Compound  Symmetry  Case  Method  Remark  Result  lab value
orthorhombic Rb2MnS2  Ibam, orthorhombic  same cell size and shape as Rb2MnSe2  rVV10  -  largest spin moment on one atom 4.205 μB  -
rhombohedral Cr2O3  R-3c, rhombohedral  -  optB88-vdW  -  largest spin moment on one atom 2.523 μB  ordered moment = 2.76 μB (for Cr, extrapolated to 0 K)
tetragonal Be3CoO4  I-42m, tetragonal  -  DFT-HSE06  -  largest spin moment on one atom 2.431 μB  -
tetragonal Rb2Mn4O9  P4_2/m, tetragonal  -  PBE+U  -  largest spin moment on one atom 3.020 μB  -
hexagonal GdGaSb2  P6/mmm, hexagonal  -  PBE+U  -  largest spin moment on one atom 6.920 μB  -
SrNi2Si4  Fddd  -  DFT-PBE  -  largest spin moment on one atom 0.000 μB  -
CdMnCl4  -  sheet, +2% uniaxial strain in its plane, at right angles to a shortest lattice vector  DFT-r2SCAN  -  largest spin moment on one atom 4.426 μB  -
spinel CdCr2S4  Fd-3m  -  DFT-PBEsol  -  largest spin moment on one atom 2.740 μB  ordered moment = 3 μB (normal cubic spinel, single crystal, for Cr, 2 K, SQUID magnetometry)
trigonal TiReS2Se2  P3m1, trigonal  -  rVV10  -  largest spin moment on one atom 0.288 μB  -
hexagonal Sc2Ni12P7  P-6, hexagonal  -  DFT-PBE  -  largest spin moment on one atom 0.000 μB  -
rhombohedral Cr2Te3  R-3, rhombohedral  uniaxial [0001] strain of +2.4%  DFT-HSE06  -  largest spin moment on one atom 3.185 μB  Cr2Te3 (P-31c): ordered moment = 2.78 μB (for Cr, the largest of three Cr sites, by neutron scattering, on a single crystal)
cubic Rb4VS4  P-43m, cubic  +2% (110) biaxial strain  DFT-HSE06  -  largest spin moment on one atom 1.059 μB  -
CuV2S4  Fd-3m  at 1.5 GPa  DFT-HSE06  -  largest spin moment on one atom 1.568 μB  -
Rb2SrCo2F8  R-3m  -  DFT-r2SCAN  -  largest spin moment on one atom 2.700 μB  -
cubic Eu3Pd20Si6  Fm-3m, cubic  -  PBE+U  -  largest spin moment on one atom 6.700 μB  -
Ca2Cr2O5  Pbam  -2% biaxial strain in the (001) plane  DFT-PBEsol  not the ground state  largest spin moment on one atom 2.148 μB; energy relative to the unstrained cell 4.958 meV/atom; mean in-plane stress, positive in tension -3.783 GPa  -
tetragonal BaFe2Ta2O9  I4/mmm, tetragonal  -  PBE+U  -  largest spin moment on one atom 4.220 μB  -
triclinic ZnFeF5  P-1, triclinic  -  DFT-r2SCAN  -  largest spin moment on one atom 4.280 μB  -
CuVTiO4  C2/m  -  DFT-r2SCAN  -  largest spin moment on one atom 1.860 μB  -
trigonal CsVMo2O8  P-3m1, trigonal  4 GPa  PBE+U  -  largest spin moment on one atom 1.712 μB  -
CdMnTe2  Cm  +3.6% uniaxial strain along [010]  DFT (LDA)  -  largest spin moment on one atom 4.035 μB  -
orthorhombic Pb3CoTa2O9  Cmm2, orthorhombic  -  DFT-r2SCAN  -  largest spin moment on one atom 2.650 μB  -
CoBr2  P-3m1  -  rev-vdW-DF2  -  largest spin moment on one atom 2.409 μB  ordered moment = 2.8 μB (for Co, neutron diffraction)
orthorhombic Gd2AuP2As  Pnma, orthorhombic  -  PBE+U  -  largest spin moment on one atom 6.890 μB  -